DFT results

tetragonal Br5 Cl1 Cr1 Cs2 (space group I4mm), ferromagnetic by MGGAC => mean density of states in a window of roughly ±0.4 eV centred on E_F 1.131 states/eV per atom, spin polarization around the Fermi energy 41.37 %, maximum local spin moment 2.818 μ_B
tetragonal Ba2 Cd1 O3 (space group I4/mmm) by SevenNet-l3i5 (machine-learned potential) => B_0 49 GPa
Ca6SnSiO2 (space group P4/mmm), +2.4% biaxial strain in the (110) plane, other dimensions held by PBEsol => E_strained − E_unstrained 10.35 meV atom⁻¹, mean in-plane normal stress in the tension-positive convention 3.250 GPa
trigonal Nb3 Se7 Te3 Ti2 (space group P3m1) by rev-vdW-DF2 => mean density of states in a window of roughly ±0.4 eV centred on E_F 0.541 states/eV per atom
tetragonal Br2 Cl4 K2 Te1 (space group I4/mmm) by PBEsol => hole effective mass (harmonic mean over directions) 1.234 m₀
tetragonal Fe1 Ru5 Si4 (space group P4/mmm) by optB88-vdW (remark: not the ground state; doubtful) => mean density of states in a window of roughly ±0.2 eV centred on E_F 0.417 states/eV per atom
tetragonal O (space group P42/mnm), pressure: 1.5 GPa by rVV10 => hole effective mass (harmonic mean over directions) 4.973 m₀, maximum local spin moment 0.811 μ_B
monoclinic C8H18N2O4 (space group C2/m) by HSE06+D3(BJ) (remark: doubtful: it includes the strain energy of another functional's geometry) => E_form -0.5 eV atom⁻¹
trigonal Cd2 Mg1 S1 Se2 (space group P-3m1) by HSE12s => calculated lowest direct band-gap energy E_dir 2.090 eV, median optical excitation energy 5.734 eV
tetragonal Cs1 Se1 Tl1 (space group P4/nmm) by HSE06 (remark: doubtful) => effective mass of electrons 0.46 m₀
rhombohedral F1 H4 K5 (space group R-3m) by TPSS => calculated lowest direct band-gap energy E_dir 4.123 eV
trigonal Bi2 Zn1 (space group P-3m1), shear strain of +1.8% between the [1-100] and [0001] directions by optB88-vdW (remark: doubtful: the cells may differ in a second way, such as a distortion that only some of them made, so their differences needn't come from the stated change) => mean density of states in a window of roughly ±0.2 eV centred on E_F 0.461 states/eV per atom
tetragonal Al2 Te3 (space group I41md), uniaxially strained by +2.4% along [110] by CHGNet 0.3.0+D3(BJ) (machine-learned potential) => mean atomic volume 32 A^3/atom
trigonal Ag2 Au1 Bi1 Sn1 (space group P3m1) by MACE-MPA-0 (machine-learned potential) => c11 54.15 GPa, c12 47.98 GPa, c13 51.31 GPa, c33 64.29 GPa, c44 24.82 GPa
orthorhombic Bi1 O6 Sr2 Ta1 (space group Amm2) by MACE-MPA-0+D3(BJ) (machine-learned potential) (remark: doubtful: it relaxed to a cell whose proportions differ from the given one's by over 8%) => mean atomic volume 22 A^3/atom
orpiment (As2S3), uniaxially strained by -2.4% along [001] by MACE-MPA-0+D3(BJ) (machine-learned potential) => mean atomic volume 22 A^3/atom; vs expt.: unstrained As2S3 (P21/c): volume 23.38 Å³/atom (diffraction)
triclinic Al1 Ga1 Hg1 Se3 Te1 (space group P1) by SevenNet-l3i5 (machine-learned potential) => frequency of the lowest Γ-point optical mode (negative values denote imaginary frequencies) 37.74 1/cm
hexagonal La2O3 (space group P-3m1) by PBEsol => a-axis lattice constant 3.905 Å, c-axis lattice parameter 6.036 Å, density ρ 6.789 g/cm³, mean nearest-neighbour (NN) spacing 2.418 Å, smallest first-neighbour distance of oxygen 2.348 Å, maximum distance from O to its first-shell neighbors 2.697 Å; vs expt.: a = 3.93, c = 6.139 Å (powder X-ray diffraction), density 6.51 g/cm³ (approximate)
β-USi2 (space group P6/mmm), +2% biaxial strain in the (10-10) plane by PET-OMat-S (machine-learned potential) => frequency of the lowest Γ-point optical mode (negative values denote imaginary frequencies) 136.2 1/cm
tetragonal Ag1 Fe1 O4 (space group I-4), (100)-plane biaxial strain: +1.6%, cell clamped out of plane by r²SCAN+rVV10 => net magnetization 0.2 μB per atom
monoclinic Hf1 S3 Se1 Ti1 (space group Cm) by PET-MAD-S 1.6+D3(BJ) (machine-learned potential) => E_form -1.7 eV atom⁻¹
triclinic C12H10CuN12 (space group P-1), ε_biax = +0.75% in the (001) plane by r²SCAN+D4 (remark: doubtful) => hole effective mass (harmonic mean over directions) 3.024 m₀
tetragonal Al3 Cu6 Nb1 Ti2 (space group P4/mmm) by PBEsol+DMFT => largest long-lived d-shell local moment in the paramagnetic state 0.452 μ_B, max. d-shell μ_inst 1.762 μ_B, quasiparticle mass enhancement 1.335
cubic La3 Mg1 Ru1 (space group Pm-3m), ε_biax = +1% in the (001) plane by LDA => mean density of states in a window of roughly ±0.2 eV centred on E_F 0.928 states/eV per atom, E_strained − E_unstrained 1.834 meV atom⁻¹, mean in-plane normal stress in the tension-positive convention 0.945 GPa